Crystal & Space group & Case & Theory & Remark & Result & expt. \\
\hline
V2MnBr6 & C2/m & neutral Br vacancy (next to 1 Mn and 2 V), 27-atom cell & HSE06 hybrid DFT & not the ground state & theoretical widest gap near the Fermi level 1.696 eV; theoretical gap between filled and empty levels 1.696 eV; net spin moment of the cell 34 μB; largest spin moment on one atom 4.681 μB & - \\
AlGa$_{2}$InP$_{4}$(11$\bar{2}$0) surface & P3m1 & d$_{slab}$ = 7.8 Å & HSE06 hybrid DFT & - & ionization energy 6.04 eV & - \\
AlIrMn$_{2}$(110) surface & F$\bar{4}$3m & d$_{slab}$ = 8.3 Å & r2SCAN meta-GGA & - & magnetic moment 2.04 μB per atom & - \\
trilithium niobate(100) surface & I4/mmm & d$_{slab}$ = 6.1 Å & r2SCAN meta-GGA & - & surface energy 0.81 J/m² & - \\
Zn$_{6}$AuPt$_{2}$(010) surface & C2/m & d$_{slab}$ = 7.6 Å & DFT (PBEsol) & - & theoretical band gap 0.00 eV & - \\
beryllium telluride & F$\bar{4}$3m & substitutional Cl on the Te site, 1 out of 27 & r2SCAN meta-GGA & - & lattice constant a 5.648 Å; mean distance from the doped site to its 4 nearest neighbours 2.551 Å; change in volume per atom -0.567 % & - \\
AlCu$_{2}$IrSc$_{4}$ & R$\bar{3}$m & substitutional Ag on the Cu site, 1 out of 8 & SOGGA11 & - & density of states within about 0.4 eV of the Fermi level 0.612 states/eV per atom & - \\
PdTlF$_{3}$ & Pm$\bar{3}$m & neutral missing Pd atom, simulation box of 40 atoms & r²SCAN+SOC & - & density of states within about 0.4 eV of the Fermi level 0.220 states/eV per atom & - \\
La2FeZnC & P4/mmm & Cd substituting for Zn, 1 in 6 & HSE06 hybrid DFT & doubtful: the cells may be in different spin or electronic states, so their differences needn't come from the stated change & substitution energy -7.33 eV & - \\
AuSn4Sb & C2/c & (001) surface, 5.9 Å film & HSE06 hybrid DFT & doubtful: it includes the strain energy of another functional's geometry & surface energy 0.21 J/m² & - \\
Al$_{3}$NiPt$_{2}$ & P$\bar{4}$m2 & substitutional Zn on the Pt site, 1 out of 8 & r2SCAN meta-GGA & - & lattice constant a 4.083 Å; lattice constant c 5.917 Å; mean distance from the doped site to its 8 nearest neighbours 2.515 Å; change in volume per atom -0.161 % & - \\
lithium bromide & P4$_{2}$/mnm & substitutional Te on the Br site, 1 out of 16 & r2SCAN meta-GGA & - & net spin moment of the cell 0.999 μB; largest spin moment on one atom 0.460 μB & - \\
NbLu$_{2}$LaO$_{7}$ & Cmcm & - & r2SCAN meta-GGA & doubtful: the cell isn't fully relaxed & formation energy -3.66 eV per atom & - \\
MgCd3Te4 & I-42m & neutral O interstitial, 40-atom cell & r2SCAN meta-GGA & - & largest shift of a host atom 0.578 Å & - \\
Sc$_{6}$As$_{2}$S(110) surface & C2/m & d$_{slab}$ = 7.0 Å & PET-OMat-S (machine-learned potential) & - & surface energy 1.24 J/m² & - \\
Zn$_{6}$La$_{2}$Ge$_{3}$(10$\bar{1}$0) surface & P$\bar{6}$2m & d$_{slab}$ = 19.7 Å & r2SCAN meta-GGA & - & density of states within about 0.2 eV of the Fermi level 0.239 states/eV per atom & - \\
NiMo$_{2}$(101) surface & I4/mcm & d$_{slab}$ = 5.5 Å & EAM (force field) & - & surface energy 2.25 J/m² & - \\
Hg$_{2}$TeBr$_{3}$ & P2$_{1}$/c & neutral Te antisite on the Hg site (4-fold site), simulation box of 24 atoms & r²SCAN+D3(BJ) & - & theoretical widest gap near the Fermi level 1.273 eV; theoretical gap between filled and empty levels 1.273 eV & undoped Hg2TeBr3 (P21/c): band gap = 2.03 eV (optical absorption edge) \\
TlRbI$_{2}$(11$\bar{2}$0) surface & R3m & d$_{slab}$ = 9.8 Å & DFT (PBEsol) & - & ionization energy 5.05 eV & - \\
Th$_{2}$Rb$_{3}$K$_{5}$Se$_{8}$ & P1 & - & r²SCAN+SOC & doubtful: it includes the strain energy of another functional's geometry & formation energy -1.60 eV per atom & - \\
kyanite (Al2SiO5) & P-1 & Ir substituting for Si (site 2 of 2), 1 in 4 & HSE06 hybrid DFT & - & lattice constant a 5.573 Å; lattice constant b 7.255 Å; lattice constant c 8.041 Å; mean distance from the doped site to its 4 nearest neighbours 1.889 Å; change in volume per atom 3.493 % & - \\
Au4CuSn3 & P-6m2 & Ni substituting for Cu, 1 in 4 & r2SCAN meta-GGA & - & density of states within about 0.4 eV of the Fermi level 0.436 states/eV per atom & - \\
AgAuLa$_{2}$Mg$_{4}$ & Amm2 & substitutional Sn on the Mg site (next to 2 Ag, 1 Au, 5 La and 4 Mg), 1 out of 16 & mBEEF & - & density of states within about 0.4 eV of the Fermi level 0.627 states/eV per atom & - \\
MnBiO4 & I41/amd & (110) surface, 5.1 Å film & HISS & - & magnetic moment 0.33 μB per atom & - \\